Simulation summary

Calculations on Sc5Pt26Te10 [P2/m] with r2SCAN yield an ECS flatness of 8.41, a dominant facet family's share of the equilibrium crystal shape (ECS) area of 82 %, a mean surface energy of the equilibrium morphology of 0.30 J/m2 and a sphericity of the equilibrium crystal shape of 0.48.
As measured, CaSe (Fm-3m) has a formation enthalpy of -368.4 kJ/mol. Calculations on rock-salt CaSe [Fm-3m] with r2SCAN yield a formation energy per atom of -2.32 eV/atom.
With r2SCAN, we obtain for monoclinic S$_{3}$Se$_{4}$Ta$_{21}$ [Cm] a volume per atom of 18.1 Å³/atom.
With r2SCAN, we obtain for monoclinic CaN$_{36}$Na$_{9}$Zr$_{24}$ [P2/m] a modulus of elasticity in shear of 80 GPa and a Young's modulus of elasticity of 199 GPa.
Calculations on α-BaO$_{8}$P$_{2}$Sn with r2SCAN yield a formation energy per atom of -2.59 eV/atom.
In experiments on Lu2Si2O7 (C2/m), the optical gap is 7.15 eV (10 K, exciton peak in synchrotron VUV luminescence excitation). With DD-r²SCANH with spin-orbit coupling, we obtain for C-type lutetium disilicate a calculated energy gap of 8.25 eV.
With a fit to the RPA's screening (on r²SCAN's bands), we obtain for tetragonal rutile tin(IV) oxide a screening parameter μ of 1.44 Å⁻¹.
Calculations on cubic H$_{6}$K$_{2}$Ru [Fm$\bar{3}$m] with r²SCAN+rVV10 yield a calculated density of 2.24 g cm⁻³, a decomposition energy (negative if stable) of 260 meV per atom and an atomisation energy per atom of 2.53 eV/atom.
With r²SCAN+rVV10, we obtain for monoclinic As$_{24}$La$_{29}$Se$_{3}$Te$_{4}$ [C2/m] a formation energy per atom of -1.87 eV/atom.
With r²SCANh, we obtain for triclinic Ir$_{15}$La$_{16}$O$_{48}$Sb [P$\bar{1}$] a calculated energy gap of 1.52 eV.
With r2SCAN, we obtain for hydrogen in an interstitial position in triclinic Ge$_{8}$Pt$_{7}$Sc$_{16}$ [P1] a binding energy of a single interstitial H atom of 0.71 eV, a ΔV on adding one H atom of -6.9 Å³ and a change in the cell's net magnetic moment due to a single hydrogen interstitial of 0.00 Bohr magnetons.
With r²SCANh, we obtain for monoclinic AuO$_{48}$Ta$_{16}$Zn$_{7}$ [C2/m] a volume per atom of 11.5 Å³/atom.
With r2SCAN, we obtain for the (001) surface of MnB13C [Ima2] (remark: may be polar) a surface energy σ of 2.03 J/m2.
With HSE06, we obtain for rhombohedral As$_{5}$Lu$_{3}$O$_{12}$ [R3] a formation energy per atom of -2.18 eV/atom.
With r2SCAN, we obtain for a (311)-oriented cubic ordered GaAs$_{0.875}$P$_{0.125}$ surface [F$\bar{4}$3m] a surface energy σ of 0.91 J/m2.
Calculations on Tl3AsSe3 [R3m] with r²SCAN+rVV10 yield a bulk modulus B of 25 GPa.
Calculations on a (10$\bar{1}$4)-oriented rhombohedral CNNbSc surface [R3m] with r2SCAN yield a surface energy σ of 1.44 J/m2.
With r2SCAN, we obtain for monoclinic AgNa$_{3}$S$_{4}$Se$_{4}$Y$_{4}$ [C2/m] a calculated energy gap of 2.01 eV.
With r²SCAN+rVV10, we obtain for rhombohedral ordered BaGe$_{1.5}$Si$_{0.5}$ [R32] a volume per atom of 26.9 Å³/atom.
Calculations on a (101)-oriented tetragonal AlCdLiMgTe$_{4}$ surface [I$\bar{4}$] with r²SCAN+rVV10 (remark: may be polar) yield a surface energy σ of 0.57 J/m2.
With r2SCAN, we obtain for GdO [P3m1] a volume per atom of 17.7 Å³/atom.
With r2SCAN, we obtain for orthorhombic Co$_{2}$C (dicobalt carbide) [Pnnm] a modulus of elasticity in shear of 115 GPa and a Young's modulus of elasticity of 299 GPa.
Calculations on orthorhombic N$_{4}$NbZr$_{3}$ [Cmmm] with r2SCAN yield a calculated density of 7.49 g cm⁻³, a decomposition energy (negative if stable) of 65 meV per atom, an atomisation energy per atom of 7.07 eV/atom and a total DOS at the Fermi energy of 0.38 per eV per atom.
Calculations on cubic Lu$_{2}$O$_{7}$Rh$_{2}$ [Fd$\bar{3}$m] with r2SCAN yield a volume per atom of 11.4 Å³/atom.